1. Ga3SeS2 (space group C2/m), +1.6% biaxial strain in the (010) plane: PBE+D3(BJ) unit cell dimension a 19.30 Å, b lattice parameter 3.644 Å, cell parameter along the c axis 8.197 Å, ρ_calc 4.200 g cm⁻³, average nearest-neighbor distance 2.377 Å, d_min(S–first shell) 2.357 Å
2. Y6FeCo3Ni14 (space group R3m): GGA-PBE net magnetic moment μ 0.34 Bohr magnetons per atom
3. CO2 (space group Ima2), +1% biaxial strain in the (010) plane: PBE+D3(BJ) calculated direct band gap 6.798 eV
4. Ba2TiSnO6 (space group P4/mmm), +1% equibiaxial strain in (110): SCAN directional harmonic mean hole mass ⟨1/mh*⟩⁻¹ 1.198 m₀
5. TiS (space group P63/mmc), +0.75% biaxial strain in the (0001) plane: DFT-LDA unit cell dimension a 3.207 Å, cell parameter along the c axis 6.315 Å, ρ_calc 4.719 g cm⁻³, average nearest-neighbor distance 2.433 Å, d_min(Ti–first shell) 2.433 Å, distance from titanium to the furthest atom in its first coordination sphere 2.433 Å; vs expt.: unstrained TiS (NiAs type, P63/mmc): a = 3.3, c = 6.44 Å (X-ray diffraction); unstrained TiS (hexagonal, P63/mmc): density 4.46 g/cm³ (theoretical density)
6. β-Si3N4, +1% equibiaxial strain in (0001): GFN1-xTB (tight binding) volume 11.5 Å³/atom; vs expt.: unstrained Si3N4 (P63/m): volume 10.40 Å³/atom (295 K, diffraction)
7. LaYAl2O6 (space group Imm2): GGA-PBE (remark: without LO-TO splitting) top zone-centre optical mode 724 cm-1
8. ordered Sn0.5Si0.5O2 (space group C2221), uniaxial strain ε = +1.6% along [100]: GGA-PBE unit cell dimension a 7.552 Å, b lattice parameter 7.407 Å, cell parameter along the c axis 7.554 Å, ρ_calc 3.313 g cm⁻³, average nearest-neighbor distance 1.693 Å, d_min(Si–first shell) 1.640 Å
9. Ge7C (space group P3m1): PET-MAD-S 1.6 (machine-learned potential) compression modulus 77 GPa
10. cubic SrVO3 (space group Pm-3m), +2.4% biaxial strain in the (110) plane: GGA-PBEsol net magnetic moment μ 0.00 Bohr magnetons per atom
11. Pb3S2Se (space group Cmmm): GGA-PBE formation energy per atom -0.54 eV atom⁻¹
12. InAl5P6 (space group Cm): rSCAN (remark: doubtful: it includes the strain energy of another functional's geometry) formation energy per atom -0.69 eV atom⁻¹
13. In2AlNSb2 (space group C2/m): GGA-PBE average N-site bond length (2 nearest neighbors) 1.579 Å
14. Cd2HgF6 (space group Immm): HSE06@PBE calculated Eg 4.08 eV
15. ordered InSb0.25P0.75 (space group P-43m), +1.6% equibiaxial strain in (001): DFT-LDA calculated Eg 0.00 eV
16. Cu9In2Sn (space group P-3m1): SCAN calculated Eg 0.00 eV
17. MoAlN2 (space group P4/mmm), cell parameters taken from MoVN2: GGA-PBEsol mean carrier speed at the Fermi energy 5.595 10⁵ m/s
18. BaAlGeH (space group P3m1), uniaxial strain ε = -0.75% along [0001]: CHGNet 0.3.0 (machine-learned potential) strain energy per atom 0.115 meV/atom, stress along the uniaxial loading direction (positive for tension) -0.233 GPa
19. RuIrCo2 (space group P4/mmm): GGA-PBE net magnetic moment μ 0.43 Bohr magnetons per atom
20. ordered Sn0.5Ge0.5Se2, freestanding sheet: GGA-PBEsol electron affinity (EA) 5.51 eV
21. InGa3N3As (space group P3m1): GGA-PBE volume 15.5 Å³/atom
22. ordered AgAuS0.5Se0.5 (space group Amm2): SevenNet-0 (machine-learned potential) (remark: without LO-TO splitting) top zone-centre optical mode 256 cm-1
23. Ca2TiPbO6 (space group Fm-3m): PBE+U calculated direct band gap 1.946 eV
24. InGa3N4 (space group P3m1), -0.5% biaxial strain in the (0001) plane: GGA-PBE strain energy per atom 0.666 meV/atom, avg. in-plane stress (+ = tension) -1.679 GPa